Simulation summary

hcp holmium by DFT (PBE) -> mean atomic volume 31 Å^3/atom; vs measured: volume 31.12 Å³/atom (diffraction)
YCsTe3O8 (space group No. 148) by B3LYP -> mean atomic volume 18 Å^3/atom; vs measured: volume 17.48 Å³/atom (298 K, diffraction)
Tl2Hg3Se4 (space group C2/c), on the r2SCAN+rVV10 structure by QSGW -> computed energy band gap 2.1 eV; vs measured: optical gap 1.57 eV (at an unstated temperature)
CoSn-type PbRh by PET-MAD (a learned potential that was trained on r2SCAN), at its own relaxed structure and not DFT's -> mean atomic volume 21 Å^3/atom; vs measured: volume 20.61 Å³/atom (diffraction)
L12-ordered IrMn3 by DFT (PBE) -> local spin moment on Mn 2.67 μ_B; vs measured: ordered moment 2.6 μB (L12 (AuCu3 type), for Mn)
Ag2MoO4 (space group Fd-3m) by r2SCANh (remark: without LO-TO splitting) -> highest-frequency Γ mode without LO–TO splitting 897 cm⁻¹; vs measured: highest zone-centre phonon 873 cm⁻¹ (powder, micro-Raman)
cubic Laves phase yttrium dialuminide by r2SCANh -> lattice parameter a 7.849 Å; vs measured: a = 7.864 Å (X-ray diffraction)
Co2Na7O6 (space group No. 15) by BEEF-vdW -> enthalpy of formation -1.3 eV atom⁻¹
orthorhombic europic fluoride by DFT (r2SCAN) -> mean atomic volume 13 Å^3/atom; vs measured: volume 12.74 Å³/atom (diffraction)
Nb2CAs MAX phase (space group No. 194) by vdW-DF-cx (remark: without LO-TO splitting) -> highest-frequency Γ mode without LO–TO splitting 625 cm⁻¹
dimanganese silicate olivine by r2SCAN+D4 -> longitudinal acoustic velocity (v_L) 6.93 km s⁻¹, transverse sound velocity 3.51 km s⁻¹, Debye temperature (Θ_D) 517 K; vs measured: longitudinal speed of sound 6.988 km/s (olivine, single crystal, 298 K, Hill average of single-crystal constants, resonance), transverse speed of sound 3.636 km/s (olivine, single crystal, 298 K, Hill average of single-crystal constants, resonance), Debye temperature 535.2 K (olivine, single crystal, 298 K, from elastic constants, Hill average of single-crystal constants, resonance)
Ba6SbB3S12 (space group No. 14) by vdW-DF3-opt2 -> enthalpy of formation -1.5 eV atom⁻¹
EuIG (EuIG) by hybrid DFT (HSE06) -> computed energy band gap 2.8 eV
braunite Mn7SiO12 by optB86b-vdW -> lattice parameter a 9.456 Å, c 18.624 Å; vs measured: a = 9.408, c = 18.668 Å (braunite)
beta-yttrium(III) fluoride by DFT (r2SCAN) -> crystal cohesive energy 6.18 eV atom⁻¹; vs measured: cohesive energy 6.14 eV per atom (heats of formation)
Cr2Ca3Si3O12 garnet by vdW-DF3-opt2 -> mean atomic volume 11 Å^3/atom; vs measured: volume 10.79 Å³/atom (diffraction)